Calculated properties

dolomite CaMg(CO3)2 (R-3)
functional: optB86b-vdW
incompressibility: 96 GPa
experiment: bulk modulus 94.9 GPa (dolomite, isotropic polycrystal average)

rhombohedral chromium tribromide
functional: HSEsol
μ_spin(Cr): 2.89 μ_B
experiment: ordered moment 2.74 μB (for Cr, extrapolated to 0 K, by neutron diffraction, on a powder)